Computed values

In experiments on AgGaSe2 (I-42d), the C11 is 80.1 GPa (inelastic neutron scattering), the C12 is 51.6 GPa (inelastic neutron scattering), the C13 is 52.6 GPa (inelastic neutron scattering) and the C33 is 70.7 GPa (inelastic neutron scattering). According to DFT (PBEsol), chalcopyrite AgGaSe2 (space group I-42d) has a VRH shear modulus G of 18.55 GPa, a Young's modulus (Voigt–Reuss–Hill average) of 50.50 GPa, a second-order elastic constant C11 of 79.06 GPa, a second-order elastic constant C12 of 53.80 GPa, a second-order elastic constant C13 of 52.13 GPa and a second-order elastic constant C33 of 70.97 GPa.

At the PET-OMAD-S (machine-learned potential) level, PdPtTa10 (space group C2/m, No. 12) shows a VRH shear modulus G of 60.74 GPa, a Young's modulus (Voigt–Reuss–Hill average) of 165.5 GPa, a maximum zone-centre phonon frequency ω_max of the modelled cell of 182.4 cm⁻¹, a ν_VRH of 0.362, a polycrystalline longitudinal elastic wave velocity v_l of 4.059 km s⁻¹ and a polycrystalline transverse sound velocity of 1.885 km s⁻¹.

At the PET-MAD-S 1.6 (machine-learned potential) level, Lu4TeS5 (space group Pm) shows a VRH shear modulus G of 27.54 GPa, a Young's modulus (Voigt–Reuss–Hill average) of 70.08 GPa, a maximum zone-centre phonon frequency ω_max of the modelled cell of 314.4 cm⁻¹, an energy relative to the composition-weighted average of Lu2Te3 and Lu2S3 in their P21/m forms of 10.49 meV/atom, a ν_VRH of 0.272 and a polycrystalline longitudinal elastic wave velocity v_l of 3.678 km s⁻¹.

At the DFT (PBEsol) level, AgBr3Cl3Na2Tl (space group P1, No. 1) shows a VRH shear modulus G of 5.25 GPa, a Young's modulus (Voigt–Reuss–Hill average) of 14.76 GPa, a maximum zone-centre phonon frequency ω_max of the modelled cell of 198.4 cm⁻¹, an energy relative to the composition-weighted average of Na2AgTlCl6 and Na2AgTlBr6 in their R3 forms of 4.593 meV/atom, a ν_VRH of 0.406 and a polycrystalline longitudinal elastic wave velocity v_l of 2.760 km s⁻¹.

According to AM05, CoSiTa (space group F-43m, No. 216) has a VRH shear modulus G of 121.8 GPa, a Young's modulus (Voigt–Reuss–Hill average) of 307.7 GPa, a second-order elastic constant C11 of 377.4 GPa, a second-order elastic constant C12 of 136.0 GPa and a second-order elastic constant C44 of 122.6 GPa.

According to SevenNet-l3i5 (machine-learned potential), As3GaIn6P4 (space group R3m, No. 160) has a VRH shear modulus G of 30.21 GPa, a Young's modulus (Voigt–Reuss–Hill average) of 76.86 GPa, a second-order elastic constant C11 of 99.05 GPa, a second-order elastic constant C12 of 36.56 GPa, a second-order elastic constant C13 of 32.42 GPa and a second-order elastic constant C33 of 105.3 GPa.

At the DFT (PBEsol) level, HgKNaTe2 (space group I-4m2, No. 119) shows a VRH shear modulus G of 5.83 GPa, a Young's modulus (Voigt–Reuss–Hill average) of 15.94 GPa, a second-order elastic constant C11 of 39.59 GPa, a second-order elastic constant C12 of 9.77 GPa, a second-order elastic constant C13 of 11.89 GPa and a second-order elastic constant C33 of 33.46 GPa.

At the MACE-MPA-0 (machine-learned potential) level, B4GaMo (space group P6/mmm, No. 191) shows a VRH shear modulus G of 79.59 GPa, a Young's modulus (Voigt–Reuss–Hill average) of 198.2 GPa, a second-order elastic constant C11 of 418.9 GPa, a second-order elastic constant C12 of 89.61 GPa, a second-order elastic constant C13 of 35.51 GPa and a second-order elastic constant C33 of 155.7 GPa.

According to PET-MAD-S 1.6 (machine-learned potential), HfNScZr2 (space group P4/mmm, No. 123) has a VRH shear modulus G of 57.09 GPa, a Young's modulus (Voigt–Reuss–Hill average) of 145.3 GPa, a second-order elastic constant C11 of 153.5 GPa, a second-order elastic constant C12 of 79.16 GPa, a second-order elastic constant C13 of 67.88 GPa and a second-order elastic constant C33 of 233.7 GPa.

At the PET-MAD-S 1.6 (machine-learned potential) level, AlCuS4Zn2 (space group I-42m, No. 121) shows a VRH shear modulus G of 32.75 GPa, a Young's modulus (Voigt–Reuss–Hill average) of 85.99 GPa, a second-order elastic constant C11 of 102.2 GPa, a second-order elastic constant C12 of 62.59 GPa, a second-order elastic constant C13 of 64.05 GPa and a second-order elastic constant C33 of 103.2 GPa.

At the Stillinger-Weber (force field) level, CdHg5Se2Te4 (space group Cm, No. 8) shows a VRH shear modulus G of 16.70 GPa, a Young's modulus (Voigt–Reuss–Hill average) of 44.61 GPa, a ν_VRH of 0.336, a polycrystalline longitudinal elastic wave velocity v_l of 2.947 km s⁻¹, a polycrystalline transverse sound velocity of 1.465 km s⁻¹ and a Θ_D (elastic) of 154.6 K.

According to HSE06 hybrid DFT, CrAl2Ga2 (space group Fmmm) has a VRH shear modulus G of 75.69 GPa, a Young's modulus (Voigt–Reuss–Hill average) of 181.8 GPa, a maximum zone-centre phonon frequency ω_max of the modelled cell of 433.9 cm⁻¹, a ν_VRH of 0.201, a polycrystalline longitudinal elastic wave velocity v_l of 6.617 km s⁻¹ and a polycrystalline transverse sound velocity of 4.048 km s⁻¹.

According to SevenNet-0 (machine-learned potential), Ba2Cu3O5 (space group Cmmm) has a VRH shear modulus G of 41.09 GPa, a Young's modulus (Voigt–Reuss–Hill average) of 107.2 GPa, a maximum zone-centre phonon frequency ω_max of the modelled cell of 504.2 cm⁻¹, a ν_VRH of 0.305, a polycrystalline longitudinal elastic wave velocity v_l of 5.003 km s⁻¹ and a polycrystalline transverse sound velocity of 2.651 km s⁻¹.

According to DFT (PBEsol), Ce2FeKO6 (space group R-3, No. 148) has a VRH shear modulus G of 32.75 GPa, a Young's modulus (Voigt–Reuss–Hill average) of 84.06 GPa, a second-order elastic constant C11 of 169.1 GPa, a second-order elastic constant C12 of 81.94 GPa, a second-order elastic constant C13 of 6.38 GPa and a second-order elastic constant C33 of 102.0 GPa.

According to MACE-MPA-0 (machine-learned potential), CuNb2Si2 (space group Immm, No. 71) has a VRH shear modulus G of 105.0 GPa, a Young's modulus (Voigt–Reuss–Hill average) of 271.4 GPa, a ν_VRH of 0.292, a polycrystalline longitudinal elastic wave velocity v_l of 7.100 km s⁻¹, a polycrystalline transverse sound velocity of 3.850 km s⁻¹ and a Θ_D (elastic) of 526.7 K.

According to PET-OMat-S (machine-learned potential), Pt5Rh (space group P4/mmm) has a VRH shear modulus G of 62.89 GPa, a Young's modulus (Voigt–Reuss–Hill average) of 173.4 GPa, a second-order elastic constant C11 of 334.9 GPa, a second-order elastic constant C12 of 170.9 GPa, a second-order elastic constant C13 of 211.1 GPa and a second-order elastic constant C33 of 292.4 GPa.

According to SevenNet-0 (machine-learned potential), Na2AcYSe4 (space group P2/m) has a VRH shear modulus G of 17.47 GPa, a Young's modulus (Voigt–Reuss–Hill average) of 44.69 GPa, a ν_VRH of 0.279, a polycrystalline longitudinal elastic wave velocity v_l of 3.410 km s⁻¹, a polycrystalline transverse sound velocity of 1.888 km s⁻¹ and a Θ_D (elastic) of 204.5 K.

According to GFN1-xTB (tight binding), MgPb4Se4Te (space group I4/m, No. 87) has a VRH shear modulus G of 38.37 GPa, a Young's modulus (Voigt–Reuss–Hill average) of 98.67 GPa, a second-order elastic constant C11 of 194.2 GPa, a second-order elastic constant C12 of 42.79 GPa, a second-order elastic constant C13 of -3.57 GPa and a second-order elastic constant C33 of 231.6 GPa.

According to PET-OMat-S (machine-learned potential), GeMg2N4Pb (space group Pmn2_1, No. 31) has a VRH shear modulus G of 66.61 GPa, a Young's modulus (Voigt–Reuss–Hill average) of 168.2 GPa, a ν_VRH of 0.263, a polycrystalline longitudinal elastic wave velocity v_l of 5.967 km s⁻¹, a polycrystalline transverse sound velocity of 3.385 km s⁻¹ and a Θ_D (elastic) of 468.0 K.

At the MACE-MPA-0 (machine-learned potential) level, AuCu6Zn (space group P4/mmm) shows a VRH shear modulus G of 42.07 GPa, a Young's modulus (Voigt–Reuss–Hill average) of 113.8 GPa, a second-order elastic constant C11 of 202.6 GPa, a second-order elastic constant C12 of 71.28 GPa, a second-order elastic constant C13 of 114.5 GPa and a second-order elastic constant C33 of 147.4 GPa.

At the PET-MAD-S 1.6 (machine-learned potential) level, Cu2CdGeSSe3 (space group Cm) shows a VRH shear modulus G of 23.04 GPa, a Young's modulus (Voigt–Reuss–Hill average) of 61.39 GPa, a ν_VRH of 0.333, a polycrystalline longitudinal elastic wave velocity v_l of 4.115 km s⁻¹, a polycrystalline transverse sound velocity of 2.061 km s⁻¹ and a Θ_D (elastic) of 244.8 K.

At the MEAM (force field) level, Co3NiFe4 (space group Im-3m) shows a VRH shear modulus G of 68.54 GPa, a Young's modulus (Voigt–Reuss–Hill average) of 185.5 GPa, a second-order elastic constant C11 of 236.1 GPa, a second-order elastic constant C12 of 198.3 GPa, a second-order elastic constant C44 of 149.6 GPa and a ν_VRH of 0.353.

At the PET-OMAD-S (machine-learned potential) level, CFN2Y (space group Cmcm, No. 63) shows a VRH shear modulus G of 50.92 GPa, a Young's modulus (Voigt–Reuss–Hill average) of 128.0 GPa, a ν_VRH of 0.257, a polycrystalline longitudinal elastic wave velocity v_l of 6.044 km s⁻¹, a polycrystalline transverse sound velocity of 3.455 km s⁻¹ and a Θ_D (elastic) of 506.1 K.

According to PET-OMat-S (machine-learned potential), Cd6MgTe7 (space group R3m) has a VRH shear modulus G of 12.59 GPa, a Young's modulus (Voigt–Reuss–Hill average) of 33.70 GPa, a second-order elastic constant C11 of 55.27 GPa, a second-order elastic constant C12 of 26.42 GPa, a second-order elastic constant C13 of 22.68 GPa and a second-order elastic constant C33 of 58.37 GPa.